DFT results

| compound | symmetry | system | theory | result | measured |
|---|---|---|---|---|---|
| BaTiF5 | No. 74 | - | r2SCAN | density 4.23 g/cm³; energy above competing phases 59 meV/atom; cohesive energy 5.41 eV/atom | - |
| RbBaAuO2 | Cmmm | - | r2SCAN | volume 22 Å³/atom | - |
| NaBa2NCl2 | No. 164 | - | PBEsol | formation energy -1.6 eV/atom | - |
| Sr3EuN2Cl2 | No. 8 | - | r2SCAN | density 4.73 g/cm³; energy above competing phases 9 meV/atom; cohesive energy 4.17 eV/atom | - |
| Cs2MnO3 | No. 24 | - | r²SCAN+U | largest atomic moment 2.67 μB; magnetisation 0.00 T; lead of parallel spins over the best other order -40 meV per magnetic atom | - |
| L21 Fe2MnAl | - | - | PBE | formation energy -0.2 eV/atom | - |
| MnHf3N3 | No. 123 | compare: mixture | RPBE against the same mixture | energy in RPBE above the mixture of its competing phases -4 meV per atom | - |
| Ba(OCN)I | Pnma | - | r2SCAN | volume 24 Å³/atom | volume = 23.53 Å³/atom (298 K, diffraction) |
| KB4F13 | No. 1 | - | r2SCAN | volume 13 Å³/atom | - |
| NaHF2 | No. 166 | - | r²SCAN+rVV10 | volume 11 Å³/atom | volume = 11.98 Å³/atom (diffraction) |
| α-Ga2O3 | R-3c | - | PBE | net magnetic moment 0.0 μB/atom | - |
| BaAg2SnS4 | No. 23 | - | r2SCAN | volume 25 Å³/atom | volume = 24.78 Å³/atom (diffraction) |
| Co3O(HPO4)(PO4)(OH) | P1 | - | r²SCAN+U | formation energy -1.7 eV/atom | - |
| MgCo2O4 | No. 227 | - | r2SCAN | theoretical band gap 1.8 eV | - |
| MgOs2Si2 | No. 139 | - | r2SCAN | formation energy -0.3 eV/atom | - |
| LuInTeO6 | No. 150 | - | r²SCANh | net magnetic moment 0.0 μB/atom | - |
| Na3UO4 | No. 65 | - | r²SCAN+U | density 5.67 g/cm³; energy above competing phases 18 meV/atom | - |
| La(OH)3·H2O | No. 31 | - | r²SCAN+D4 | volume 9 Å³/atom | - |
| K3NCl6 | No. 12 | - | r2SCAN | volume 30 Å³/atom | - |
| FeMoO4 | No. 119 | - | r²SCAN+U | density 2.26 g/cm³; energy above competing phases 88 meV/atom | FeMoO4 (β (MnMoO4 type, monoclinic), C2/m): density = 4.368 g/cm³ (X-ray density) |
| MoAl5 | No. 167 | - | r2SCAN | shear modulus 99 GPa; Young's modulus 237 GPa | - |
| CeNbCo7 | No. 166 | - | PBE | net magnetic moment 0.7 μB/atom | - |
| Sr2GaTaO6 | No. 87 | - | HSE06 | theoretical least direct gap 5.74 eV; density 7.08 g/cm³; energy above competing phases -15 meV/atom | - |
| NpBi | No. 123 | - | PBE | volume 28 Å³/atom | - |
| Fe2Co4ZnAs | No. 123 | - | r2SCAN | formation energy -0.1 eV/atom | - |
| Ba3Zn2As4 | No. 12 | - | r2SCAN | density 5.52 g/cm³; energy above competing phases 5 meV/atom; cohesive energy 3.33 eV/atom; states at Fermi level 0.09 per eV per atom | - |
| Ca2Cd3GeP2 | No. 194 | - | r2SCAN | formation energy -0.6 eV/atom | - |
| K2AgAs | No. 63 | - | HSEsol | theoretical least direct gap 1.88 eV; density 3.71 g/cm³; energy above competing phases -37 meV/atom | - |
| Sc4Hf3O12 | No. 2 | - | HSE06 | theoretical least direct gap 6.08 eV | - |
| TaNi6In | No. 123 | - | r2SCAN | volume 12 Å³/atom | - |
| FeScO3 | P63/mmc | - | r²SCAN+U | density 4.38 g/cm³; energy above competing phases 33 meV/atom | - |
| SrYb3F8 | No. 221 | - | HSE06 | formation energy -4.0 eV/atom | - |